- CuSiO₃·H₂O dioptase: optB88-vdW average volume per atom 10.1 Å^3/atom [experimental value: volume 9.34 Å³/atom (diffraction)]
- Ni3V2O8 in Cmce: r²SCAN0 second-order elastic constant C33 256 GPa, second-order elastic constant C44 69.8 GPa, second-order elastic constant C66 74.9 GPa
- antifluorite magnesium germanide: PBE+D3 compressional wave velocity vp 6.06 km s⁻¹, transverse elastic wave velocity 3.83 km s⁻¹, θD 454 K [experimental value: Debye temperature 488 K]
- chromium gallium carbide in P6₃/mmc: rev-vdW-DF2 second-order elastic constant C33 326 GPa, second-order elastic constant C44 131 GPa, second-order elastic constant C66 119 GPa
- Er-211 (Er211): revPBE+D3 static k value 20.1 [experimental value: static permittivity 13.5 (ceramic, at 11 GHz)]
- La₄FeSb₂Se₁₀ in Pbcm: BLYP ΔEf -1.25 eV/atom
- monazite samarium orthophosphate: PBE+D3 optical permittivity ε_opt 3.52
- HoAu2 in I4/mmm: r²SCAN+rVV10 average volume per atom 20.1 Å^3/atom [experimental value: volume 20.15 Å³/atom (diffraction)]
- perovskite potassium copper trifluoride in I4/mcm: DFT (PBE) (remark: in its own antiferromagnetic order) net spin moment 0.00 μ_B/atom
- TbPO4 in I41/amd: AM05, Reuss's bound, as under hydrostatic pressure bulk modulus B 138 GPa
- Mn₄Nb₂O₉ in P3̄c1: HSE06+D3 (remark: D3 may have made this false) calculated direct band gap 3.54 eV
- perovskite samarium chromite: optB86b-vdW a-axis lattice constant 5.531 angstrom, b-axis lattice constant 7.626 angstrom, c lattice constant 5.329 angstrom [experimental value: a = 3.86 Å (perovskite, pseudocubic cell, on the paper's own axes)]
- CuCd(SeO₃)₂ in P2₁/c: LAK ΔEf -1.06 eV/atom
- barium magnesium fluoride in Cmc2₁, geometry optimized with r2SCAN: AFQMC (remark: in a supercell of 12 atoms, carried to the infinite crystal by the RPA) average volume per atom 14.4 Å^3/atom [experimental value: volume 14.43 Å³/atom (10 K, diffraction)]
- SrBi2Nb2O9 in Cmc21: HSEsol (remark: the highest of several in any direction) LO phonon frequency at Γ 922 cm⁻¹
- Cd₄As₂I₃ in Pa3̄: r²SCAN+rVV10, corrected for spin-orbit coupling ΔEf -0.44 eV/atom
- lithium metasilicate in Cmc2₁: B3LYP ΔEf -2.78 eV/atom [experimental value: formation enthalpy -1648.1 kJ/mol (298 K)]
- hexagonal iron germanide: optB86b-vdW spin magnetic moment of Fe 1.47 μ_B [experimental value: ordered moment 1.67 μB (hexagonal, for Fe, 4.2 K)]
- palladium thiophosphate in P3̄m1: B3LYP calculated direct band gap 3.06 eV
- NbI5 in P-1: LAK average volume per atom 42.3 Å^3/atom [experimental value: volume 37.95 Å³/atom (diffraction)]
- CsCl-type TmAu in Pm3̄m: PET-OMat (a learned potential that was trained on PBE), at its own relaxed structure and not DFT's ΔEf -0.91 eV/atom
- pyrochlore lanthanum hafnium oxide: SCAN average volume per atom 14.1 Å^3/atom
- manganese bismuth telluride in R3̄m: r²SCAN+D4 bulk modulus B 30 GPa
- covellite cupric sulfide: OFR2 (remark: the same as without the splitting, since it is a metal in OFR2) highest Γ-point phonon frequency including LO-TO splitting 435 cm⁻¹
- GdIr2 in Fd-3m: DFT (r2SCAN) a-axis lattice constant 7.580 angstrom [experimental value: a = 7.55 Å (C15 Cu2Mg type)]
- CdI2-type cobalt dibromide: DFT (PBE) (remark: of the electrons alone, at long wavelengths) index of refraction (n) 2.44, optical birefringence 0.982
- brannerite-type magnesium metavanadate: optB86b-vdW average volume per atom 11.2 Å^3/atom [experimental value: volume 11.28 Å³/atom (diffraction)]
- CdSb-type zinc monoantimonide, geometry optimized with r2SCAN: hybrid DFT (HSE06) calculated band-gap energy 0.58 eV [experimental value: band gap 0.56 eV (orthorhombic, 0 K)]
- bütschliite K₂Ca(CO₃)₂: revPBE+D3 polycrystalline shear modulus G 21.5 GPa, orientation-averaged Young's modulus 55.7 GPa, polycrystalline Poisson's ratio ν 0.294, second-order elastic constant C11 116 GPa, second-order elastic constant C12 36.4 GPa, second-order elastic constant C13 24.7 GPa
- Zr₃Al in Pm3̄m: DFT (PBEsol) a-axis lattice constant 4.329 angstrom [experimental value: a = 4.392 Å (diffraction)]
- zinc-blende cuprous chloride: DFT (PBE) ΔEf -0.40 eV/atom [experimental value: formation enthalpy -137.2 kJ/mol, or -0.711 eV/atom]
- Ba2YTaO6 in Fm-3m: r²SCAN0 a-axis lattice constant 8.419 angstrom [experimental value: a = 8.435 Å (diffraction)]